At the PBE level, CrTiHfN3 (space group P3m1, No. 156) shows a ρ of 8.828 g/cc, an avg. NN distance r_NN of 2.135 Å, a unit-cell edge length a of 3.093 Å, a lattice parameter c of 7.274 Å and an average distance from the Hf site to its 6 nearest neighbors of 2.212 Å.
Measurements on AlAs (F-43m) find a volume of 22.67 Å³/atom (diffraction). At the PET-OMat-S (machine-learned potential) level, B3 aluminum arsenide shows a V/N of 23.6 Å3/atom.
According to PET-OMat-S (machine-learned potential), RuCo2 (space group Fm-3m, No. 225) has a formation enthalpy of 0.76 eV atom⁻¹.
At the PBEsol level, Zr4O7Se (space group Pmm2, No. 25) shows an electron effective mass of 0.69 m_e.
At the PBE level, RuZr2N3 (space group P-3m1, No. 164) (on the lattice of TiZr2N3) shows a theoretical band-gap energy of 0.00 eV.
According to r²SCAN, IrNiGeSi (space group Pmc2_1, No. 26) (+1.2% uniaxial strain along [001]) has a V/N of 13.8 Å3/atom.
At the PET-OMAD-S+D3(BJ) (machine-learned potential) level, ordered Ga0.75Al0.25As0.75Sb0.25 (space group Amm2, No. 38) shows a lowest ω_opt(Γ) (< 0 if imaginary) of 45.07 cm^-1.
At the rVV10 level, Ge2V2Te5 (space group P-3m1, No. 164) shows a unit-cell edge length a of 4.124 Å, a lattice parameter c of 16.61 Å, a ρ of 6.008 g/cc and an avg. NN distance r_NN of 2.867 Å.
According to PET-MAD-S 1.6 (machine-learned potential), CoCu2Al6 (space group I4/mmm) (at 3 GPa) has a V/N of 15.2 Å3/atom.
According to PBE+D3(BJ), ordered ZnIn0.5Al1.5O4 (space group Cm, No. 8) (-1.5% biaxial strain in the (100) plane) (remark: doubtful) has a hole effective mass m_h* harmonically averaged over directions of 1.999 m_e.
According to PBEsol, a freestanding sheet of HfNbSe4 (+1% uniaxial strain in its plane, at right angles to a shortest lattice vector) has a transverse in-plane strain ε_trans of -0.169 %.
At the PBEsol level, InGaMgO4 (space group R3m, No. 160) (+0.5% uniaxial strain along [0001]) shows a theoretical E_g^dir of 2.187 eV.
According to PBEsol, CoVO4 (space group Cmmm, No. 65) (+1% biaxial strain in the (010) plane) has a unit-cell edge length a of 6.222 Å, a unit-cell parameter b of 6.210 Å, a lattice parameter c of 2.833 Å, a ρ of 5.275 g/cc, an avg. NN distance r_NN of 1.868 Å and a shortest V nearest-neighbour distance of 1.883 Å.
In experiments on unstrained TiO2 (I41/amd), the volume is 11.36 Å³/atom (diffraction). According to PET-OMAD-S (machine-learned potential), titania (anatase) (+1.2% biaxial strain in the (001) plane) has a V/N of 11.4 Å3/atom.
According to PBE, ZrMoN2 (space group P-6m2, No. 187) has a unit-cell edge length a of 3.007 Å, a lattice parameter c of 5.640 Å, a ρ of 8.092 g/cc and an avg. NN distance r_NN of 2.200 Å.
At the MACE-MPA-0 (machine-learned potential) level, ordered Cd0.8Zn0.2S0.6Se0.4 (space group R3m, No. 160) (+0.8% biaxial strain in the (0001) plane) shows an energy difference ΔE with respect to the unstrained lattice of 0.855 meV/atom and a mean in-plane stress σ_∥ (positive = tensile) of 0.640 GPa.
At the HSE06@PBE level, ordered GaSe0.75S0.25 (space group P3m1, No. 156) shows a theoretical band-gap energy of 1.67 eV.
According to PW91, LiMg (space group P4/mmm, No. 123) (remark: doubtful) has a mean Fermi speed of 9.117 10⁵ m/s.
At the MACE-MPA-0+D3(BJ) (machine-learned potential) level, HfSn3S8 (space group C2/m) (+1% biaxial strain in the (100) plane) shows an energy difference ΔE with respect to the unstrained lattice of 2.310 meV/atom and a mean in-plane stress σ_∥ (positive = tensile) of 1.645 GPa.
According to PBE+D3(BJ), ordered MoS0.5Se1.5 (space group P-3m1, No. 164) (+0.75% biaxial strain in the (0001) plane) has a V/N of 19.3 Å3/atom.
At the PBE level, PtCuGa (space group F-43m, No. 216) (on the lattice of PtCuNi) shows a density of states within about 0.2 eV of the Fermi energy of 0.374 states/eV per atom and a mean Fermi speed of 9.923 10⁵ m/s.
At the GW (G0W0 from PBEsol) level, ordered In0.5Al0.5P0.5As0.5 (space group Pmm2, No. 25) shows a theoretical band-gap energy of 1.48 eV.
At the PBE+U level, CuNiTi2F11 (space group C2/m) shows a maximum atom-resolved spin moment of 1.850 Bohr magnetons.
According to PBEsol, Ba2ZrTaO6 (space group P4/mmm, No. 123) has a density of states within about 0.2 eV of the Fermi energy of 0.188 states/eV per atom, a Hill shear modulus of 100.0 GPa, a VRH Young's modulus of 252.6 GPa, an elastic modulus C11 of 360.4 GPa, an elastic modulus C12 of 90.21 GPa and an elastic modulus C13 of 86.25 GPa.
At the LDA level, CaMn2Sb2 (space group P-3m1, No. 164) (at 6 GPa) shows a magnetization M of 0.00 μB per atom.
According to r²SCAN, ordered In0.8Al0.2P0.4Sb0.6 (space group Imm2, No. 44) (+1% biaxial strain in the (001) plane) has a theoretical band-gap energy of 0.35 eV.
In the lab, unstrained TbAs (Fm-3m) shows an ordered moment of 7.7 μB (powder, for Tb, neutron diffraction). At the PBEsol level, rock-salt terbium arsenide (-0.5% uniaxial strain along [110]) shows a density of states within about 0.2 eV of the Fermi energy of 3.028 states/eV per atom, a mean Fermi speed of 0.486 10⁵ m/s, an electron spin polarization in an energy window around E_F of -95.64 %, a maximum atom-resolved spin moment of 5.802 Bohr magnetons, an energy difference ΔE with respect to the unstrained lattice of 0.240 meV/atom and a longitudinal stress in uniaxial tension (+) or compression (−) of -0.499 GPa.
According to r²SCAN, cobalt metaphosphate (CoP2O6) (space group C2/c, No. 15) has a maximum atom-resolved spin moment of 2.668 Bohr magnetons.
According to PBE, Mg4ZnO5 (space group Immm) has a V/N of 9.9 Å3/atom.
At the LDA level, Zn3SeTe2 (space group P3m1, No. 156) shows a hole effective mass m_h* harmonically averaged over directions of 0.204 m_e.
According to HSE06, cubic strontium zirconium oxide has a theoretical band-gap energy of 4.91 eV.
As measured, MnPd (P4/mmm) has a = 2.877, c = 3.585 Å (diffraction). At the PBEsol level, MnPd (space group P4/mmm, No. 123) shows a unit-cell edge length a of 2.767 Å, a lattice parameter c of 3.651 Å, a ρ of 9.587 g/cc and an avg. NN distance r_NN of 2.676 Å.